Computed values

Crystal, Space group, Case, measured, Theory, Remark, Result
cadmium zinc mercury telluride (CdZn2HgTe4), "I-4, #82", -, -, PBEsol, -, energy of formation -0.3 eV per atom
magnesium cadmium zinc selenide (Mg2CdZn2Se5), "I-4m2, #119", uniaxial strain ∥ [100]: +1.2%, -, PBEsol, -, volume 25 Å³ per atom
TiNi7 intermetallic, "P-6m2, #187", -, -, r2SCAN, -, volume 11 Å³ per atom
PrAgAl3 intermetallic, "I4mm, #107", under biaxial strain of -0.75% in the (100) plane, -, r2SCAN, -, net moment 0.5 μB per atom
AsCd2Cs4Mg2Sb3, "Fmm2, #42", at p = 2 GPa, -, MS-B86bl, -, mean electron mass 0.21 electron masses
inverse Heusler CoFe2Si, -, under biaxial strain of +1% in the (001) plane, "unstrained CoFe2Si (F-43m): saturation moment per atom = 1.3 μB (polycrystal, 1.8 K, SQUID magnetometry)", GAM, -, net moment 1.5 μB per atom
lead magnesium zinc telluride (Pb2MgZnTe4), "Pm, #6", -, -, HSE06, -, density 5.510 g/cm³; mean distance to the nearest neighbour 2.794 Å; lattice constant a 7.067 Å; lattice constant b 4.497 Å; lattice constant c 9.621 Å; β of the conventional cell 90.17 °
Cr4ZnGa intermetallic, "P4/nmm, #129", -, -, r2SCAN, "not the ground state; doubtful: the cells may be in different spin or electronic states, so their differences needn't come from the stated change", density of states within about 0.4 eV of the Fermi level 0.440 states/eV per atom; shear modulus (Hill average) 98.71 GPa; Young's modulus (Hill average) 239.6 GPa; elastic constant C11 258.8 GPa; elastic constant C12 98.29 GPa; elastic constant C13 87.28 GPa
C12H14N4O2, "P2_1/c, #14", at p = 6 GPa, -, rVV10, -, mean electron mass 1.80 electron masses
C6H4N2O, "P2_1/c, #14", at p = 0.5 GPa, "C6H4N2O (P21/c) at ambient pressure: volume = 10.66 Å³/atom (295 K, diffraction)", rVV10, -, volume 10 Å³ per atom
NbRh7, Fm-3m, -, -, AM05, -, computed band gap 0.0 eV
Cd2Mg6S5Te3, "P3m1, #156", under biaxial strain of -0.5% in the (0001) plane, -, HSE06, -, mean electron mass 0.27 electron masses
hafnium tin oxide (Hf3SnO8), "R-3m, #166", at p = 15 GPa, -, PBEsol, -, computed band gap 3.3 eV
copper hafnium telluride (Cu2HfTe3), "P2_1/m, #11", -, -, HSE12s, -, computed smallest direct gap 0.522 eV
MgHgSeTe, P3m1, -, -, HSE06, -, computed smallest direct gap 0.302 eV
C2N2Te3, "Pnma, #62", -, -, rVV10, -, lowest optical phonon at the zone centre (negative if imaginary) 23.94 cm⁻¹
tantalum tungsten rhenium sulfide (TaW2ReS8), "Cm, #8", -, -, rev-vdW-DF2, -, density of states within about 0.4 eV of the Fermi level 0.369 states/eV per atom
Pb2SSnSrTe3, "Pm, #6", uniaxial strain ∥ [100]: +1%, -, PET-OMAD-S (machine-learned potential), -, volume 32 Å³ per atom
C22H8NiO6S12, P21/c, at 3 GPa, -, HSE06+D3(BJ), -, computed band gap 0.8 eV
Cu2Se3Si, "P2_1/c, #14", under biaxial strain of +0.75% in the (001) plane, -, r2SCAN, "doubtful: the k-points may have missed a band edge, or a crossing of bands", mean electron mass 0.17 electron masses
AlB2Mn2 MAB phase, "Cmmm, #65", uud state, -, LDA, -, net moment 0.0 μB per atom
barium niobium oxide (BaNb3O8), "P2_1/m, #11", -, -, SevenNet-0 (machine-learned potential), -, lowest optical phonon at the zone centre (negative if imaginary) -57.51 cm⁻¹
Al4AsIn2PSb4, "Cm, #8", sheared by +2.25% between the [001] and [010] axes, -, PBEsol, "doubtful: the k-mesh, or the interpolation on it, may be too coarse", energy relative to the unstrained cell 0.933 meV/atom; shear stress 0.525 GPa
CrAl3, I4/mmm, -2% uniaxial strain along [001], -, SOGGA11, not the ground state, computed band gap 0.0 eV
Al3AsBP3, "P3m1, #156", -, -, HSE06, -, computed smallest direct gap 1.326 eV; shear modulus (Hill average) 53.33 GPa; Young's modulus (Hill average) 134.6 GPa; elastic constant C11 160.9 GPa; elastic constant C12 56.10 GPa; elastic constant C13 47.24 GPa
Hg2Mg2S3Se, "R-3m, #166", -, -, HSE06, -, computed band gap 0.0 eV
BaSr3Au4Sn4 intermetallic, "C2/m, #12", -, -, SevenNet-l3i5 (machine-learned potential), -, volume 29 Å³ per atom
φ-AgIn2, -, uniaxial strain ∥ [001]: +1.5%, -, PBEsol, "doubtful: the k-mesh, or the interpolation on it, may be too coarse", "energy relative to the unstrained cell 0.621 meV/atom; uniaxial stress, positive in tension 1.077 GPa"
ZrB12, Fm-3m, +1.2% biaxial strain in the (111) plane, -, PBEsol, -, "density of states within about 0.4 eV of the Fermi level 0.102 states/eV per atom; energy relative to the unstrained cell 4.309 meV/atom; mean in-plane stress, positive in tension 7.329 GPa"
magnesium lanthanum nickel phosphide (MgLaNi2P2), "P-3m1, #164", -, -, SevenNet-l3i5 (machine-learned potential), -, elastic constant C44 54.45 GPa; Poisson's ratio (Hill average) 0.333; longitudinal speed of sound in a polycrystal 5.724 km/s; transverse speed of sound in a polycrystal 2.862 km/s; elastic Debye temperature 378.7 K
Cu2MnHfS4, I-42m, +1% biaxial strain in the (010) plane, -, vdW-DF-C09, -, largest spin moment on one atom 4.288 μB
aluminum strontium niobium oxide (AlSr2NbO6), "P4/mmm, #123", -, -, mBJ, -, computed band gap 1.3 eV